r²SCAN gives Cu2 Pd4 Si1 Y1 (space group R-3m, no. 166) an atomic volume of 15.2 A^3/atom.

DFT-LDA gives CmS<sub>2</sub> (space group P2<sub>1</sub>/m, no. 11) a highest spin moment of any atom of 6.505 μB.

HSE gives Al3 Pt1 (space group P6<sub>3</sub>/mmc, no. 194) (remark: doubtful) a density of states N(E) averaged over approximately E<sub>F</sub> ± 0.2 eV of 0.289 states/eV per atom.

PBE0 predicts that K2CdSiSe4 (space group I-42m) has an atomic volume of 32.3 A^3/atom.

r2SCAN+rVV10 predicts that magnesium acetylide (MgC<sub>2</sub>) (space group P4<sub>2</sub>/mnm, no. 136) has a calculated E<sub>g</sub>^dir of 3.162 eV.

GGA-PBEsol gives Fe3GaSn2 (space group P6/mmm) (remark: not the ground state) a lowest optical phonon frequency at Γ (imaginary shown as negative) of 104.0 cm⁻¹.

v2-sregTM gives Fe4 Ni1 Pt3 (space group Pmmm, no. 47) a density of states N(E) averaged over approximately E<sub>F</sub> ± 0.2 eV of 0.643 states/eV per atom, a spin polarization near the Fermi level of -47.96 % and a highest spin moment of any atom of 3.007 μB.

HSE gives chalcopyrite AgGaSe2 (space group I-42d) (at 2 GPa) a change in cell volume of -3.299 %.

PET-MAD-S 1.6 (machine-learned potential) gives BST50 (BaSrTi<sub>2</sub>O<sub>6</sub>) (space group P4mm, no. 99) ((001) in-plane biaxial strain of +1.6%) an atomic volume of 12.6 A^3/atom.

PET-MAD-S 1.6 (machine-learned potential) predicts that As2 Rb2 S1 Sc2 (space group I4/mmm, no. 139) has an isotropic shear modulus μ (Hill approximation) of 20.53 GPa, a VRH-averaged elastic modulus E of 49.93 GPa, an elastic constant C<sub>11</sub> of 103.1 GPa, an elastic constant C<sub>12</sub> of 15.03 GPa, an elastic constant C<sub>13</sub> of 4.70 GPa and an elastic constant C<sub>33</sub> of 39.40 GPa.

WC gives Sr2Zn3Al (space group P-6m2) (-2% biaxial strain in the (11-20) plane) a density of states N(E) averaged over approximately E<sub>F</sub> ± 0.2 eV of 0.648 states/eV per atom.

optB86b-vdW predicts that TaCo2Al5 (space group I4/mmm) (at 6 GPa) has a density of states N(E) averaged over approximately E<sub>F</sub> ± 0.2 eV of 0.189 states/eV per atom.

DFT-LDA predicts that HgF (space group P63mc) has a density of states N(E) averaged over approximately E<sub>F</sub> ± 0.2 eV of 0.291 states/eV per atom and a ⟨v<sub>F</sub>⟩ of 6.728 10⁵ m/s.

r²SCAN gives B2 Pb1 Te4 (space group I422, no. 97) (remark: doubtful: it includes the strain energy of another functional's geometry) a formation energy from the elements of 0.09 eV/atom.

GGA-PBEsol predicts that Ag2 Cu1 In2 (space group C2/m, no. 12) ((010) in-plane biaxial strain of +3%) has a density of states N(E) averaged over approximately E<sub>F</sub> ± 0.2 eV of 0.312 states/eV per atom, a strain-induced change in total energy of 11.62 meV/atom and a mean in-plane stress (negative in compression) of 3.104 GPa.

MACE-MPA-0 (machine-learned potential) gives Re1 S3 Se3 Ti2 (space group Cm, no. 8) (remark: doubtful: it includes the strain energy of another functional's geometry) a formation energy from the elements of -0.84 eV/atom.

HSE gives S6 Sn2 V1 (space group R-3, no. 148) (cell parameters taken from NbSn<sub>2</sub>S<sub>6</sub>) a density of states N(E) averaged over approximately E<sub>F</sub> ± 0.2 eV of 0.268 states/eV per atom.

DFT-LDA gives S1 Te1 Tl1 (space group P2<sub>1</sub>/c, no. 14) a density of states N(E) averaged over approximately E<sub>F</sub> ± 0.4 eV of 0.326 states/eV per atom.

PBEsol+DMFT predicts that Hf2VS2Se4 (space group Cm) (on the lattice of Hf2TaS2Se4) has a largest paramagnetic-state d-shell local moment at long times of 1.179 μB, a largest unscreened (instantaneous) d-shell local moment of 2.011 μB and a quasiparticle mass renormalisation of 1.957.

SevenNet-0 (machine-learned potential) gives Ge1 Pd3 Se5 (space group R3, no. 146) a formation energy from the elements of -0.30 eV/atom.

TM gives thortveitite-type indium germanate (under biaxial strain of -3.6% in the (100) plane, other dimensions fixed) a strain-induced change in total energy of 36.73 meV/atom and a mean in-plane stress (negative in compression) of -12.29 GPa.

rMS-RPBEl gives C5 Ta2 Ti1 W2 (space group R3m, no. 160) a formation energy from the elements of -0.33 eV/atom.

rVV10 gives Ge2 H7 N1 S1 (space group Cc, no. 9) a m<sub>h</sub>* (harmonic average over directions) of 1.748 m0.

MACE-MPA-0 (machine-learned potential) gives Cu1 Lu3 O6 (space group P-1, no. 2) (uniaxial [010] strain of +1.5%) a strain-induced change in total energy of 2.303 meV/atom and a σ (uniaxial, tension positive) of 3.996 GPa.

PBEsol+DMFT gives ZrCo5 (space group F-43m) (-3.6% uniaxial strain along [111], other dimensions held) a largest paramagnetic-state d-shell local moment at long times of 1.307 μB, a largest unscreened (instantaneous) d-shell local moment of 1.742 μB and a quasiparticle mass renormalisation of 2.560.

DFT-LDA gives Bi1 K1 Sn1 (space group P6<sub>3</sub>mc, no. 186) an elastic constant C<sub>44</sub> of 14.89 GPa, a ν<sub>VRH</sub> of 0.253, a longitudinal sound speed in the polycrystalline material of 2.729 km s⁻¹, a transverse acoustic velocity v<sub>T</sub> in polycrystalline form of 1.570 km s⁻¹ and an elastic Debye temperature θ<sub>D</sub> of 157.5 K.

GLLB-SC gives IrN2 (space group P21/c) (-2.25% biaxial strain in the (100) plane) a calculated energy band gap of 0.62 eV.

HSE gives GdOH (space group R-3m) a highest spin moment of any atom of 6.845 μB.

rev-vdW-DF2 gives Al1 In1 S6 Sc2 (space group Cm, no. 8) (remark: doubtful: the cells may differ in a second way, such as a distortion that only some of them made, so their differences needn't come from the stated change) a lattice parameter a of 18.02 angstrom and a lattice angle β of the conventional cell of 97.23 deg.

PBEsol+DMFT predicts that Al3 Cu7 Ru2 (space group I-4m2, no. 119) ((001) in-plane biaxial strain of +3%) has a largest paramagnetic-state d-shell local moment at long times of 0.285 μB, a largest unscreened (instantaneous) d-shell local moment of 1.471 μB and a quasiparticle mass renormalisation of 1.183.

HSE predicts that InPS2Se2 (space group P1) has a calculated E<sub>g</sub>^dir of 3.196 eV, an isotropic shear modulus μ (Hill approximation) of 11.63 GPa, a VRH-averaged elastic modulus E of 28.67 GPa, a ν<sub>VRH</sub> of 0.233, a longitudinal sound speed in the polycrystalline material of 2.999 km s⁻¹ and a transverse acoustic velocity v<sub>T</sub> in polycrystalline form of 1.770 km s⁻¹.

HSE gives SrB2S4 (space group I4/m) an atomic volume of 19.8 A^3/atom. As measured, SrB2S4 (R-3) has a volume of 21.93 Å³/atom (diffraction).